Computed values

CdPtNiZn (I$\bar{4}$m2) by r2SCAN meta-GGA => resistivity ρ at 300 K 5.1 μΩ cm
NbWSbP (Imm2) by DFT (PBEsol) => resistivity ρ at 300 K 24.6 μΩ cm
TaRu4Al3 (Pmmm) by r2SCAN meta-GGA => resistivity ρ at 300 K 12.3 μΩ cm
Ge2 Hf1 Si2 W1 (P4mm, no. 99) by r2SCAN meta-GGA => resistivity ρ at 300 K 20.1 μΩ cm
CaZn$_{2}$ (Fd$\bar{3}$m) by r2SCAN meta-GGA => resistivity ρ at 300 K 16.7 μΩ cm
TiNbN2 (Pmma) by r2SCAN meta-GGA => resistivity ρ at 300 K 33.9 μΩ cm
NiNbP$_{2}$ (P6$_{3}$/mmc) by DFT (PBEsol) => resistivity ρ at 300 K 15.1 μΩ cm
Nb4CP2N (P-3m1) by r2SCAN meta-GGA => resistivity ρ at 300 K 54.7 μΩ cm
YPd$_{6}$Zn (P4/mmm) by DFT (PBEsol) => resistivity ρ at 300 K 23.4 μΩ cm
NbSiAs (P4/nmm), biaxially strained by -3% in the (110) plane by DFT (PBEsol) => resistivity ρ at 300 K 29.6 μΩ cm [experiment: unstrained NbSiAs (P4/nmm): resistivity = 410 μΩ cm (300 K)]
ScAu$_{4}$In (Cmmm) by r2SCAN meta-GGA => resistivity ρ at 300 K 15.7 μΩ cm
Rh$_{3}$Al$_{5}$ (P$\bar{6}$m2) by DFT (PBEsol) => resistivity ρ at 300 K 12.2 μΩ cm
hcp rhodium by DFT (PBEsol) => resistivity ρ at 300 K 7.9 μΩ cm [experiment: Rh (phase not stated): resistivity = 4.3 μΩ cm (around room temperature)]
V6RuMo (Amm2) by r2SCAN meta-GGA => resistivity ρ at 300 K 20.7 μΩ cm
VB$_{3}$ (C2/m) by r2SCAN meta-GGA => resistivity ρ at 300 K 14.3 μΩ cm
LiBa$_{2}$RuO$_{6}$ (Fm$\bar{3}$m) by r2SCAN meta-GGA (remark: doubtful) => resistivity ρ at 300 K 55.6 μΩ cm
TaNb2WP4 (Pmm2) by r2SCAN meta-GGA => resistivity ρ at 300 K 45.2 μΩ cm
Mg$_{3}$RhAg$_{2}$ (P4/mmm) by r2SCAN meta-GGA => resistivity ρ at 300 K 5.5 μΩ cm
Al$_{2}$ScSn (P4/mmm), at the lattice parameters of Mg$_{2}$ScSn by r2SCAN meta-GGA => resistivity ρ at 300 K 23.6 μΩ cm
Ir$_{2}$MgGa (Fm$\bar{3}$m) by r2SCAN meta-GGA => resistivity ρ at 300 K 2.8 μΩ cm
CaMgPd2Al2 (P-3m1) by r2SCAN meta-GGA => resistivity ρ at 300 K 12.7 μΩ cm
Ag$_{5}$Cu$_{3}$ (P4/mmm) by r2SCAN meta-GGA => resistivity ρ at 300 K 2.8 μΩ cm
NbVW$_{2}$ (Cmmm) by DFT (PBEsol) => resistivity ρ at 300 K 7.3 μΩ cm
NbTa$_{2}$Mo (F$\bar{4}$3m) by r2SCAN meta-GGA => resistivity ρ at 300 K 11.2 μΩ cm